## TiRh2Zn (P4/mmm)
HSE06 hybrid DFT results
cell volume per atom: 13.9 Å3/atom

## MgWO4 (magnesium tungstate) (P2_1/c, monoclinic)
GAM results
cell volume per atom: 27.1 Å3/atom
measured: MgWO4 (P2/c): volume 10.98 Å³/atom (diffraction)

## Li2SrGeS2Se2 (C2, monoclinic)
r2SCAN meta-GGA results
cell volume per atom: 22.7 Å3/atom

## MgCdSn2P4 (I-4)
PET-OMAD-S (machine-learned potential) results
cell volume per atom: 24.9 Å3/atom

## MgPb6Se7 (I4/mmm, tetragonal)
r2SCAN meta-GGA results
cell volume per atom: 28.5 Å3/atom

## V2Ni (Fmmm)
DFT-LDA results
cell volume per atom: 11.5 Å3/atom

## MgCaS2 (P4/mmm, tetragonal)
mBEEF results
cell volume per atom: 20.8 Å3/atom

## In2RbKAs2O (Cm, monoclinic)
SOGGA results
cell volume per atom: 26.0 Å3/atom

## tetradymite (Te2Bi2S) (R-3m, rhombohedral)
HSE06+D3 results
cell volume per atom: 31.4 Å3/atom
measured: volume 32.29 Å³/atom (diffraction)

## Co2ZrLaSi2 (P-3m1, trigonal), (0001) plane strained biaxially by -3%
r2SCAN meta-GGA results
cell volume per atom: 17.2 Å3/atom

## Pt2Zr2Se7Te (P3m1, trigonal)
DFT-LDA results
cell volume per atom: 22.3 Å3/atom

## PdPtLa2P2 (P-6m2, hexagonal)
HSE06 hybrid DFT results
cell volume per atom: 21.0 Å3/atom

## InAl2BP4 (P3m1)
MACE-MPA-0 (machine-learned potential) results
cell volume per atom: 19.9 Å3/atom

## Cu2NiSr (R3m, rhombohedral)
HSE06 hybrid DFT results
cell volume per atom: 19.6 Å3/atom

## AlAsO4 (aluminum arsenate) (Cmmm, orthorhombic)
DFT (PBEsol) results
cell volume per atom: 9.0 Å3/atom
measured: AlAsO4 (P3121): volume 13.68 Å³/atom (diffraction)

## TaInSe4 (P2/c, monoclinic)
MS-B86bl results
cell volume per atom: 25.4 Å3/atom

## SnCdK2S4 (I-42m, tetragonal), (110) plane strained biaxially by +1%
DFT (PBEsol) results
cell volume per atom: 25.1 Å3/atom

## SrOCl (C2/m, monoclinic)
r2SCAN+D3(BJ) results
remark: doubtful: it relaxed to a cell whose proportions differ from the given one's by over 8%
cell volume per atom: 20.3 Å3/atom

## Na2ScO6Cl (R-3)
DFT (PBEsol) results
cell volume per atom: 10.1 Å3/atom

## BiInRb2Br6 (R3, rhombohedral)
r2SCAN meta-GGA results
cell volume per atom: 40.2 Å3/atom

## YRh (P21/m)
r2SCAN+SOC results
cell volume per atom: 21.1 Å3/atom
measured: YRh (Pm-3m): volume 19.77 Å³/atom (diffraction)

## PbF2 (lead fluoride) (P4_2/mnm, tetragonal)
r2SCAN meta-GGA results
cell volume per atom: 20.4 Å3/atom
measured: PbF2 (Fm-3m): volume 17.46 Å³/atom (diffraction)

## ZnHgBeS3 (Imm2, orthorhombic), (100) plane strained biaxially by -0.75%
DFT (PBEsol) results
cell volume per atom: 19.0 Å3/atom

## Zn5MgS4Se2 (P3m1, trigonal), (0001) plane strained biaxially by +1%
MACE-MPA-0 (machine-learned potential) results
cell volume per atom: 22.2 Å3/atom